First-principles data

Cd3CaCl8 (R-3m, #166)
functional: r²SCAN+rVV10
volume: 25.3 Å³ per atom

FeMnCr2 (Pmmm, #47)
functional: r²SCAN
volume: 12.4 Å³ per atom

Al4AuBa2Si3 (P-4m2, #115)
functional: r²SCAN
volume: 22.0 Å³ per atom

CoCs2I5 (I4mm, #107)
functional: r²SCAN+U+rVV10
volume: 44.9 Å³ per atom

Ga3CuHf4 (Pmm2, #25)
functional: r²SCAN
volume: 18.2 Å³ per atom

ZnFeTiP3O12 (R3c, #161)
functional: r²SCAN+U
volume: 12.0 Å³ per atom

CrNbTa2 (P4/mmm, #123)
functional: r²SCAN
volume: 16.4 Å³ per atom

Ta3Si (P42/n, #86)
functional: r²SCAN
volume: 16.8 Å³ per atom

Ti2MoPd (Fm-3m)
functional: r²SCAN
volume: 15.4 Å³ per atom

Ni2USi2 (I4/mmm, #139)
functional: r²SCAN
volume: 14.9 Å³ per atom
lab value: volume = 15.01 Å³/atom (diffraction)

AuIrBa4 (I4/mcm, #140)
functional: r²SCAN
volume: 38.7 Å³ per atom

SnScCuSe3 (P21/m, #11)
functional: r²SCAN
volume: 22.6 Å³ per atom